DFT results

Ag$_2$CuPSe$_4$ (space group I-4) by r2SCAN => cell volume per atom 23.3 Å³ per atom
CaGe$_3$ (space group I4/mmm) by r2SCAN => cell volume per atom 20.8 Å³ per atom
LiZnVO₄ (space group R3) by r2SCAN+U => cell volume per atom 13.0 Å³ per atom
Ag$_7$CuGe$_4$Se$_4$S$_8$ (space group P1) by r2SCANh => cell volume per atom 22.9 Å³ per atom
Y$_5$Ge$_2$Sb$_2$ (space group Cmce) by r2SCAN => cell volume per atom 26.6 Å³ per atom
In$_2$MoO$_6$ (space group P321) by r2SCAN => cell volume per atom 12.2 Å³ per atom
Co$_8$Ni$_{23}$Ag (space group P4/mmm) by r2SCAN => cell volume per atom 10.9 Å³ per atom
CaTcO3 (space group Pnma) by PBEsol => cell volume per atom 11.3 Å³ per atom [expt.: volume 11.56 Å³/atom (293 K, diffraction)]
CrAs (space group P6$_3$/mmc) by r2SCAN => cell volume per atom 16.7 Å³ per atom [expt.: CrAs (Pnma): volume 15.57 Å³/atom (diffraction)]
LiCuTe (space group F-43m) by r2SCANh => cell volume per atom 18.9 Å³ per atom
NbMn$_2$P$_{12}$ (space group C2/c) by r2SCAN+rVV10 => cell volume per atom 14.8 Å³ per atom
Hf3Te2 (space group I4/mmm) by vdW-DF-cx => cell volume per atom 23.9 Å³ per atom
Ti$_6$AlSb (space group Pm-3) by r2SCAN => cell volume per atom 17.6 Å³ per atom
Nb4Sn3 (space group I4/mmm) by r2SCAN => cell volume per atom 19.6 Å³ per atom
DyCoO3 (space group Pnma) by r2SCAN => cell volume per atom 10.2 Å³ per atom [expt.: volume 10.35 Å³/atom (diffraction)]
Ba$_2$Be$_2$P$_3$ (space group C2/m) by r2SCAN+rVV10 => cell volume per atom 22.9 Å³ per atom
Li$_4$Ag$_3$ (space group Immm) by r2SCAN => cell volume per atom 15.9 Å³ per atom
Er$_3$Mn$_2$Co$_7$ (space group R-3m) by r2SCAN => cell volume per atom 14.8 Å³ per atom
PbNbSe$_2$ (space group P6$_3$/mmc) by r2SCAN+rVV10 => cell volume per atom 24.3 Å³ per atom
SrMnN2 (space group P21/c) by r2SCAN => cell volume per atom 14.4 Å³ per atom
Ga$_2$SiTe (space group I-42d) by HSEsol => cell volume per atom 25.3 Å³ per atom
SrSnTeO$_6$ (space group P312) by HSE06 => cell volume per atom 14.6 Å³ per atom
KZrS$_2$F (space group P2$_1$/m) by r2SCAN => cell volume per atom 23.2 Å³ per atom
Ba$_3$ZrNb$_2$O$_9$ (space group P6$_3$/mmc) by HSE06 => cell volume per atom 14.5 Å³ per atom